CoFe$_3$ in Immm, (010) plane strained biaxially by +4.5%
functional: MEAM (force field)
volume per atom: 12 Å^3/atom

rutile NiF2 in P42/mnm
functional: r2SCAN
volume per atom: 11 Å^3/atom
observed: volume = 11.11 Å³/atom (diffraction)

CGaMoZr in P3m1
functional: r²SCAN+rVV10
volume per atom: 15 Å^3/atom

Ag$_4$Sn in C2/m, (100) plane strained biaxially by +2.4%
functional: r2SCAN
volume per atom: 19 Å^3/atom

La2CuO4 in Cmce, -3% biaxial strain in the (001) plane
functional: r2SCAN
volume per atom: 13 Å^3/atom
observed: unstrained La2CuO4 (Cmce): volume = 13.63 Å³/atom (diffraction)

Rb2HgF6 in Fm-3m
functional: PET-MAD-S 1.6 (machine-learned potential)
volume per atom: 18 Å^3/atom

stannite Cu$_2$HgSiTe$_4$ in I$\bar{4}$2m
functional: PET-MAD-S 1.6 (machine-learned potential)
volume per atom: 28 Å^3/atom

C$_3$H$_5$N$_9$ in P$\bar{1}$
functional: r²SCAN+D3(BJ)
volume per atom: 10 Å^3/atom
observed: volume = 9.92 Å³/atom (150 K, diffraction)

Ir$_3$Rh$_2$ in I4/mmm
functional: PBEsol
volume per atom: 14 Å^3/atom

B$_4$MgSn in P6/mmm
functional: PBEsol
volume per atom: 11 Å^3/atom

Au$_6$SnTi in C2/m, (001) plane strained biaxially by +0.75%
functional: PBEsol
volume per atom: 18 Å^3/atom

O$_3$Sn$_2$Te$_2$Zn$_3$ in P1
functional: r2SCAN
volume per atom: 21 Å^3/atom

Sb4Te3 in R-3m, -1.5% uniaxial strain along [11-20]
functional: LDA
volume per atom: 31 Å^3/atom

BeSe$_2$ in C2/m, at 2 gigapascals
functional: rMS-RPBEl
remark: doubtful
volume per atom: 19 Å^3/atom

UCoP2 in P4/nmm, +1% uniaxial strain along [001]
functional: HSE06
remark: doubtful
volume per atom: 16 Å^3/atom

CuTe$_2$V in P2$_1$/m, parallel spin alignment
functional: PBEsol
volume per atom: 22 Å^3/atom

Ti2V2CN3 in Cmmm
functional: r2SCAN
volume per atom: 9 Å^3/atom

RbKC2 in P-1
functional: PBEsol
volume per atom: 26 Å^3/atom

I$_2$SeSr$_2$ in R$\bar{3}$m
functional: LDA
volume per atom: 36 Å^3/atom

InPb$_2$ in I4/mmm
functional: PBEsol
volume per atom: 29 Å^3/atom

InOTi$_3$ in Cmcm
functional: r2SCAN
volume per atom: 15 Å^3/atom

In$_2$Mg in I4/mmm
functional: r²SCAN+rVV10
volume per atom: 23 Å^3/atom

MoBr4 in C2/m, +0.8% uniaxial strain along [001]
functional: r²SCAN+rVV10
volume per atom: 27 Å^3/atom

C16H22O8 in P-1
functional: r²SCAN+D3(BJ)
volume per atom: 9 Å^3/atom
observed: volume = 9.77 Å³/atom (293 K, diffraction)

C8H6N2S6 in P21/c
functional: r²SCAN+D3(BJ)-ATM
volume per atom: 14 Å^3/atom
observed: volume = 13.60 Å³/atom (150 K, diffraction)

MgCd2Te3 in P3m1
functional: PET-OMAD-S (machine-learned potential)
volume per atom: 34 Å^3/atom

Ge$_2$LiP$_3$ in Imm2
functional: LDA
volume per atom: 20 Å^3/atom

Ta6PdPt in Pm-3, +0.8% uniaxial strain along [111]
functional: PBEsol
volume per atom: 17 Å^3/atom

calcite-type aluminium orthoborate
functional: r2SCAN
volume per atom: 8 Å^3/atom
observed: volume = 7.91 Å³/atom (diffraction)

O$_6$TeW in P$\bar{3}$
functional: PBEsol
volume per atom: 12 Å^3/atom

GeH3Cl in Cmc21, -2% biaxial strain in the (001) plane
functional: HSE06+D3
volume per atom: 17 Å^3/atom

Co$_3$Cr in I4/mmm, (001) plane strained biaxially by +1%
functional: SevenNet-0 (machine-learned potential)
volume per atom: 11 Å^3/atom